DFT results

| Crystal | Space group | System | Method | Calculated lowest direct band-gap energy E_dir [eV] | expt. |
|---|---|---|---|---|---|
| Ga3AlN4 | P3m1 | +2% biaxial strain in the (0001) plane | HSE06@PBE | 3.386 | Ga3AlN4 (alloy, P63mc): band gap 3.95 eV (film, 106 nm, 300 K, spectroscopic ellipsometry) |
| Li2SnWO6 | P4/m | - | HSE06@PBE | 4.237 | - |